We ran r2SCAN on NbAl5 in P6322 (+1.6% uniaxial strain along [0001]) and found that its lowest optical phonon at the zone centre (negative if imaginary) is 119.6 cm⁻¹.
We ran LDA+U on AgCuF₄ in P2₁/c (+1.2% shear strain between [001] and [010]) and found that its theoretical band gap is 0.00 eV.
Experiment gives Rh (Fm-3m) a bulk modulus of 270.5 GPa (fcc). We ran WC on Rh in Fm3̄m and found that its bulk modulus is 291 GPa.
We ran PBE on SnGe2Se2Te in P3m1 (+0.75% uniaxial strain along [11-20]) and found that its mean transverse strain is -0.249 %.
When WReSe4 in P-6m2 is calculated with PBE (remark: doubtful: it includes the strain energy of another functional's geometry), the formation energy is -0.27 eV/atom.
We ran revTPSS on Cd₃SeTe₂ in P3̄m1 and found that its theoretical band gap is 0.00 eV.
We ran r2SCAN on VSiC₂ in P6₃mc (-2.25% uniaxial strain along [1-100]) and found that its density of states within about 0.2 eV of the Fermi level is 0.468 states/eV per atom, its energy relative to the unstrained cell is 6.335 meV/atom and its uniaxial stress, positive in tension is -8.179 GPa.
We ran r2SCAN on TiAl in P-6m2 (+0.8% biaxial strain in the (11-20) plane) and found that its lowest optical phonon at the zone centre (negative if imaginary) is 176.8 cm⁻¹.
When NaInS₂ in R3̄m is calculated with GLLB-SC, the theoretical smallest direct gap is 3.622 eV.
When SiO₂ in Pna2₁ (+0.8% uniaxial strain along [001]) is calculated with PBEsol, the lowest optical phonon at the zone centre (negative if imaginary) is 90.71 cm⁻¹.
We ran r2SCAN on chalcopyrite MgSiAs₂ and found that its hole mass (harmonic mean over directions) is 0.260 m_e, its shear modulus (Hill average) is 32.33 GPa, its Young's modulus (Hill average) is 83.33 GPa, its elastic constant C11 is 106.0 GPa and its elastic constant C12 is 45.46 GPa.
When Al₃AsSb₂ in P3m1 is calculated with PET-OMAD-S (machine-learned potential), the elastic constant C44 is 25.04 GPa, the Poisson's ratio (Hill average) is 0.274, the Vickers hardness (empirical estimate) is 4.439 GPa, the longitudinal speed of sound in a polycrystal is 4.796 km/s, the transverse speed of sound in a polycrystal is 2.678 km/s and the elastic Debye temperature is 296.0 K.
We ran PBEsol on Sn₂GeSiO₈ in Cmm2 and found that its electron effective mass is 0.23 m_e.
We ran PET-OMat-S (machine-learned potential) on ZrMoN₂ in P6̄m2 and found that its volume is 10.9 Å³/atom.
In experiments on RuP2 (Pnnm), a = 5.117, b = 5.891, c = 2.871 Å (diffraction, on the paper's own axes). In experiments on unstrained RuP2 (loellingite, Pnnm), the density is 6.256 g/cm³ (298 K). We ran PBEsol on marcasite-type RuP₂ (+1.5% biaxial strain in the (100) plane) and found that its lattice constant a is 5.053 Å, its lattice constant b is 5.957 Å, its lattice constant c is 2.904 Å, its density is 6.192 g/cm³, its mean distance to the nearest neighbour is 2.282 Å and its shortest distance from Ru to its first shell of neighbours is 2.358 Å.
We ran PBEsol on Au₃PS₃ in R3c (remark: doubtful) and found that its electron effective mass is 0.33 m_e.
When Sr₃V₂O₅Br₂ in I4/mmm is calculated with PBEsol, the theoretical band gap is 0.00 eV.
We ran PBE on 6H-SiC in P63mc (started as P63mc (form 2)) and found that its energy relative to the P63mc (form 1) structure is -0.02 meV/atom.
We ran WC on E-phase TiNiSi (-1.5% biaxial strain in the (001) plane) and found that its density of states within about 0.4 eV of the Fermi level is 0.510 states/eV per atom.
We ran PBEsol on GaBP₂ in P4̄m2 and found that its shear modulus (Hill average) is 83.53 GPa, its Young's modulus (Hill average) is 202.6 GPa, its elastic constant C11 is 233.3 GPa, its elastic constant C12 is 35.78 GPa and its elastic constant C13 is 73.19 GPa.
When hcp Ta in P63/mmc is calculated with PET-OMAD-S (machine-learned potential), the energy relative to the P42/mnm structure is 239.6 meV/atom.
When Sc₂InBN₄ in P4/mmm is calculated with SevenNet-0 (machine-learned potential), the shear modulus (Hill average) is 77.77 GPa, the Young's modulus (Hill average) is 195.1 GPa, the elastic constant C11 is 236.2 GPa, the elastic constant C12 is 48.20 GPa, the elastic constant C13 is 83.26 GPa and the elastic constant C33 is 308.8 GPa.
We ran SCAN on TiTaO₄ in P4̄2₁m and found that its largest spin moment on one atom is 0.817 μB.
We ran r2SCAN on HfZrVN3 in P3m1 (-0.8% biaxial strain in the (0001) plane) (remark: doubtful) and found that its lattice constant a is 3.130 Å, its lattice constant c is 7.568 Å, its density is 9.379 g/cm³, its mean distance to the nearest neighbour is 2.174 Å, its shortest distance from Zr to its first shell of neighbours is 2.230 Å and its longest distance from Zr to its first shell of neighbours is 2.300 Å.